First-principles data

formula, symmetry, case, functional, remark, result, experiment
FeSb2S4, Pnma, -, B3LYP, doubtful, theoretical VBM–CBM gap 1.57 eV, -
MgZn5O6, Cm, +2.4% uniaxial deformation along [100], PBE+D3, -, conduction-band effective mass 0.19 m_e, -
cubic niobium nitride, -, -, DFT (PBEsol), without LO-TO splitting, highest phonon wavenumber at q = 0 (without LO–TO splitting) 409 cm^-1, -
tantalum pentoxide, Pmmn, +0.75% isotropic strain within the (100) plane, DFT (PBE), -, longest center-to-vertex distance in the O coordination polyhedron 2.241 angstrom; relative change in the (100) interplanar spacing -0.574 %, -
Ag2BiPO6, R3, +2.4% uniaxial deformation along [0001], DFT (LDA), -, a 5.217 angstrom; c-axis length 15.46 angstrom; ρ_calc 7.542 g/cc; avg. NN distance rNN 1.869 angstrom; shortest Ag–neighbor distance in the first coordination shell 2.240 angstrom; longest center-to-vertex distance in the Ag coordination polyhedron 2.442 angstrom, -
CdGa2SnO6, P-6m2, -, DFT (LDA), -, density of states N(E) averaged over approximately EF ± 0.2 eV 0.102 states/eV per atom, -
lanthanum lutetium oxide, P3m1, -, WC, -, conduction-band effective mass 1.11 m_e, -
Sn3Ge7C2, Cm, -, rSCAN, doubtful, density of states N(E) averaged over approximately EF ± 0.4 eV 0.122 states/eV per atom, -
Cu2Sb, P4/nmm, -, DFT (PBE), -, atomic volume 16.7 Å³/atom, volume = 16.28 Å³/atom (diffraction)
Ni4SiGe3, Pm, -1% uniaxial deformation along [001], DFT (PBEsol), -, a 5.282 angstrom; length of lattice vector b 3.431 angstrom; c-axis length 5.637 angstrom; ρ_calc 7.815 g/cc; avg. NN distance rNN 2.309 angstrom; shortest Si–neighbor distance in the first coordination shell 2.260 angstrom, -
TaW2, Fmmm, -1% uniaxial deformation along [100], DFT (PBEsol), -, a 3.153 angstrom; length of lattice vector b 4.549 angstrom; c-axis length 13.54 angstrom; ρ_calc 18.77 g/cc; avg. NN distance rNN 2.724 angstrom; shortest Ta–neighbor distance in the first coordination shell 2.767 angstrom, -
AgAuSn2, P-3m1, -, DFT (PBE), -, "density of states N(E) averaged over approximately EF ± 0.2 eV 0.378 states/eV per atom; average vF 10.19 10⁵ m/s; direction-averaged Drude plasma frequency 6.995 eV; ab-plane unscreened plasma frequency 7.474 eV; c-axis Drude plasma frequency 5.922 eV; product of resistivity and electron mean free path, averaged over directions 11.11 10⁻¹⁶ Ω m²", -
HfVSe4, P2/m, "+1.5% equibiaxial strain in (100), other strain components zero", DFT (PBEsol), -, maximum local spin moment 1.589 Bohr magnetons, -
NiCu4, R-3m, sheared by +1.2% between the [1-100] and [0001] axes, DFT (PBEsol), -, avg. NN distance rNN 2.481 angstrom; shortest Ni–neighbor distance in the first coordination shell 2.471 angstrom; longest center-to-vertex distance in the Ni coordination polyhedron 2.495 angstrom, -
Mg3SSeTe, P3m1, -, DFT (PBE), -, hole effective mass (harmonic mean over directions) 0.468 m_e; Voigt–Reuss–Hill shear modulus 15.65 GPa; E_Hill 41.88 GPa; C11 68.59 GPa; C12 31.37 GPa, -
NiAl4, C2/m, -, DFT (LDA), -, a 9.571 angstrom; length of lattice vector b 2.724 angstrom; c-axis length 6.683 angstrom; ρ_calc 3.878 g/cc; avg. NN distance rNN 2.487 angstrom; conventional unit cell angle β 125.0 degrees, -
PdNi3GeSi, Pmma, at a pressure of 3 GPa, DFT (PBE), -, a 4.980 angstrom; length of lattice vector b 3.685 angstrom; c-axis length 8.108 angstrom; ρ_calc 8.553 g/cc; avg. NN distance rNN 2.380 angstrom; shortest Pd–neighbor distance in the first coordination shell 2.421 angstrom, -
alpha-calcium, -, at a pressure of 4 GPa, DFT (PBEsol), -, theoretical VBM–CBM gap 0.00 eV, "Ca (Fm-3m) at ambient pressure: band gap = 0 eV (a metal, no gap)"
InGa2AlO6, R3, sheared by +3.38% between the [0001] and [11-20] axes, DFT (r2SCAN), -, energy difference ΔE with respect to the unstrained lattice 3.164 meV/atom; shear stress component 2.892 GPa, -
SnSi2O6, C2, -0.8% isotropic strain within the (001) plane, DFT (PBEsol), -, theoretical smallest direct gap 3.507 eV, -
B4 zinc oxide, -, +0.75% isotropic strain within the (0001) plane, DFT (PBEsol), -, energy difference ΔE with respect to the unstrained lattice 0.530 meV/atom; direction-averaged in-plane stress σip (positive for tension) 1.607 GPa, -
PdReTe4, P-3m1, -, DFT (LDA), doubtful: it includes the strain energy of another functional's geometry, formation enthalpy 0.03 eV/atom, -
Sc4SeS5, -, two-dimensional (2D) nanosheet, PBEsol0, doubtful, ionization energy 7.52 eV, -
CuPt-ordered In2PAs, -, "+3% equibiaxial strain in (0001), other strain components zero", DFT (PBE), -, energy difference ΔE with respect to the unstrained lattice 17.93 meV/atom; direction-averaged in-plane stress σip (positive for tension) 3.451 GPa, -